TM predicts that Lu<sub>2</sub>Fe<sub>2</sub>O<sub>3</sub>Se<sub>2</sub> (space group I4/mmm, no. 139) has a net magnetization of 0.7 μB per atom.
PBEsol predicts that In2AlBP4 (space group Amm2) has an optical transition energy (median) of 3.996 eV.
B1WC predicts that Cs<sub>3</sub>BiO<sub>4</sub> (space group Imm2, no. 44) has a calculated smallest direct gap of 3.570 eV.
r2SCAN predicts that Zr<sub>2</sub>NiS<sub>4</sub> (space group Cm, no. 8) (-4.5% strain applied along the [010] axis) has a maximum first-shell Zr–neighbour separation r<sub>max</sub> of 3.022 angstrom and a mean strain normal to the load axis of 1.098 %.
rMS-RPBEl gives Lu<sub>3</sub>ScSb<sub>4</sub> (space group Pm-3m, no. 221) (+3% strain applied along the [111] axis) (remark: doubtful) a strain-induced change in total energy of 5.200 meV/atom.
HSE06+D3(BJ) gives NbTiMoS<sub>6</sub> (space group P3m1, no. 156) (+2% biaxial strain parallel to (0001)) a volume per atom of 18 A^3/atom.
r2SCAN gives Zn<sub>6</sub>S<sub>5</sub>Se (space group P31m, no. 157) a volume per atom of 20 A^3/atom.
HSEsol gives CuAlS2 (space group Fdd2) a calculated E<sub>gap</sub> of 3.1 eV. Measurements on CuAlS2 (I-42d) find a band gap of 3.49 eV (300 K, optical).
MS0 predicts that Sr<sub>2</sub>Bi<sub>2</sub>S<sub>7</sub> (space group Imma, no. 74) has a near-Fermi-level density of states (DOS, window half-width ≈ 0.4 eV) of 0.253 states/eV per atom.
PBEsol+DMFT gives tetragonal TiIr (-1.6% strain applied along the [001] axis) a largest lasting magnetic moment of any d shell in the paramagnetic regime of 0.144 Bohr magnetons, a max. d-shell μ<sub>inst</sub> of 1.572 Bohr magnetons and a quasiparticle mass enhancement of 1.126.
r2SCAN predicts that CuGeO<sub>3</sub> (space group P2<sub>1</sub>/c, no. 14) (+1.5% biaxial strain parallel to (001)) has a maximum first-shell O–neighbour separation r<sub>max</sub> of 2.149 angstrom and a strain along the (001) plane normal of -1.218 %.
PBEsol predicts that Ag<sub>2</sub>Cu<sub>2</sub>O<sub>3</sub> (space group I4<sub>1</sub>/amd, no. 141) has a near-E<sub>F</sub> spin polarization of 3.06 %.